DFT results

formula; space group; system; functional; remark; result; lab value
BaAl4Se7; Pc, no. 7; geometry: r2SCAN-rVV10; CAM-B3LYP; -; calculated minimum direct band gap 6.21 eV; -
Ni3TeO6 (trinickel tellurate); R3, no. 146; -; GGA-PBEsol; -; "lattice parameter a 5.071 Å; lattice constant c 13.749 Å"; a = 5.106, c = 13.762 Å (295 K, X-ray powder diffraction)
Be3Al2Si6O18 (beryllium aluminium silicate); P6/mcc, no. 192; -; r2SCANh; -; calculated minimum direct band gap 7.14 eV; band gap 8.9 eV (single crystal, 300 K, estimate from VUV reflection and luminescence excitation spectra)
smithsonite (zinc(II) carbonate); -; -; r2SCAN, at 300 K with vibrations; -; volume per atom 9.5 Å^3/atom; volume 9.39 Å³/atom (diffraction)
delafossite CoPdO2; R-3m; -; r2SCAN+rVV10; -; "C33 617 GPa; C44 59.6 GPa; C66 111 GPa"; -
CsTbCdSe3; Cmcm, no. 63; -; HSE06+D3; -; volume per atom 29.8 Å^3/atom; volume 31.23 Å³/atom (153 K, diffraction)
CdCl2-type NiI2; R-3m; on the r2SCAN+U+rVV10 structure; r2SCAN+U+rVV10 with independent particles and G0W0's gap, at long wavelengths; -; "optical index n 2.41; birefringence magnitude 0.0967"; -
Yb2Ti2O7; Fd-3m; -; revPBE; -; "C33 294 GPa; C44 80.2 GPa; C66 80.2 GPa"; -
beta-silver monoiodide; -; -; r²SCAN; -; calculated energy gap 1.86 eV; band gap 2.8 eV (wurtzite, 300 K)
α-beryllium monoxide; -; -; PBE+D3; -; highest Γ phonon frequency (with NAC) 1090 1/cm; zone-centre LO phonon 1085 cm⁻¹ (wurtzite, single crystal, A1)
brucite Mg(OH)2; P-3m1; -; LDA, Reuss's bound, as under hydrostatic pressure; -; compression modulus 69 GPa; bulk modulus 46 GPa (Brillouin scattering)
NaYbS2; R-3m, no. 166; -; HSEsol; -; volume per atom 21.4 Å^3/atom; volume 22.07 Å³/atom (diffraction)
WOCl4; I4; -; PET-MAD (a learned potential that was trained on r2SCAN), at its own relaxed structure and not DFT's; -; enthalpy of formation -1.39 eV per atom; formation enthalpy -671.1 kJ/mol (tetragonal, 298 K)
ZnCo2O4 (zinc cobaltite); Fd-3m, no. 227; -; vdW-DF2; -; enthalpy of formation -1.52 eV per atom; -
rutile MnF2; P42/mnm; -; r2SCAN0; -; Mn spin moment 4.28 μ_B; ordered moment 5.12 μB (for Mn, neutron powder diffraction)
B20 osmium monosilicide; -; -; HSEsol; -; calculated minimum direct band gap 1.19 eV; band gap 0.34 eV (direct)
BaLa2In2Se7; Pbam, no. 55; -; PBE+D3; -; enthalpy of formation -1.48 eV per atom; -
dolomite calcium magnesium dicarbonate; -; -; revPBE+D3; -; "C33 106 GPa; C44 40.1 GPa; C66 65.8 GPa"; C33 115 GPa (Brillouin scattering), C44 39.8 GPa (ultrasonic)
β-gallium monosulfide; P63/mmc, no. 194; -; MS2; -; compression modulus 17 GPa; bulk modulus 37 GPa
NaBO2 (sodium metaborate); R-3c, no. 167; -; PET-OMATPES (a learned potential that was trained on r2SCAN), at its own relaxed structure and not DFT's; -; volume per atom 10.7 Å^3/atom; volume 11.08 Å³/atom (diffraction)
fluorite-type strontium dichloride; -; -; r²SCAN; -; C66 9.6 GPa; -
spessartine garnet Mn3Al2Si3O12; -; -; r2SCAN+U; -; Mn spin moment 4.36 μ_B; -
AuSe (gold monoselenide); C2/m, no. 12; -; revTPSS; -; "lattice parameter a 8.625 Å; b-axis length 3.700 Å; lattice constant c 6.093 Å; angle between the a and c axes 106.57 degrees"; a = 8.355, b = 3.663, c = 6.262 Å (X-ray diffraction, on the paper's own axes)
trigonal dilithium hexafluorozirconate; -; -; vdW-DF2; without LO-TO splitting; ω_max(Γ) 547 1/cm; -
orthorhombic calcium zirconium trioxide; -; -; HSE; -; "C33 275 GPa; C44 86.8 GPa; C66 97.4 GPa"; -
B1 rubidium chloride; -; -; HSE; -; compression modulus 15 GPa; bulk modulus 16 GPa (polycrystal, 298 K)
covellite CuS; P63/mmc; -; BLYP; without LO-TO splitting; ω_max(Γ) 390 1/cm; CuS (hexagonal covellite, P63/mmc): highest zone-centre phonon 471 cm⁻¹ (film, Raman spectroscopy)
NaYbP2S6; P-1, no. 2; -; HSE06+D3; -; Yb spin moment 0.98 μ_B; -
half-Heusler ZrCoSb; -; -; RPBE; -; volume per atom 19.3 Å^3/atom; -
skutterudite iridium triantimonide; -; structure relaxed at the r²SCAN level; r2SCANh; -; calculated minimum direct band gap 0.75 eV; -
cotunnite-type strontium dihydride; -; -; MACE-MPA-0 (a learned potential that was trained on PBE), at its own relaxed structure and not DFT's; -; enthalpy of formation -0.53 eV per atom; formation enthalpy -177 kJ/mol
Mn2SiO4; Pnma; -; HSE06+D3; D3 may have made this false; calculated minimum direct band gap 3.84 eV; -